DFT results

compound & space group & functional & remark & bulk elastic modulus [GPa] & observed \\
\hline
ordered K₀.₅Rb₀.₅CdF₃ & Fm3̄m & PET-OMat-S (machine-learned potential) & - & 55 & - \\
PbB₂GeO₆ & R3̄ & MACE-MPA-0 (machine-learned potential) & - & 120 & - \\
Ga2Al4SbAs5 & P3m1 & PET-OMat-S (machine-learned potential) & - & 60 & - \\
CdIn₄As₄Te & R3m & MACE-MPA-0 (machine-learned potential) & - & 48 & - \\
SbO & Pm3̄m & LDA & - & 127 & - \\
Ag & - & PBE & - & 93 & bulk modulus = 100.7 GPa (298 K, isothermal) \\
K₂Ca₂AsBi & P4mm & MACE-MPA-0 (machine-learned potential) & - & 23 & - \\
elpasolite-type Cs₂AgInF₆ & - & PBEsol & - & 47 & - \\
Sr2RuSnO6 & C2/m & SevenNet-l3i5 (machine-learned potential) & - & 156 & - \\
Co3PtSi4 & R3 & GFN1-xTB (tight binding) & - & 147 & - \\
ordered In₀.₅GaAl₀.₅O₃ & R3 & SevenNet-0 (machine-learned potential) & - & 185 & - \\
TaNb3C2N2 & R-3m & MACE-MPA-0 (machine-learned potential) & - & 340 & - \\
Mg & Fm3̄m & PBE+SOC & - & 36 & Mg (P63/mmc): bulk modulus = 35.4 GPa (isothermal) \\
B2 CoAl & Pm3̄m & PBEsol & - & 194 & bulk modulus = 162 GPa \\
antiperovskite Ca3NBi & Pm-3m & LDA & - & 65 & - \\
V₃InN₄ & Pm3̄m & PBE & not the ground state; doubtful & 223 & - \\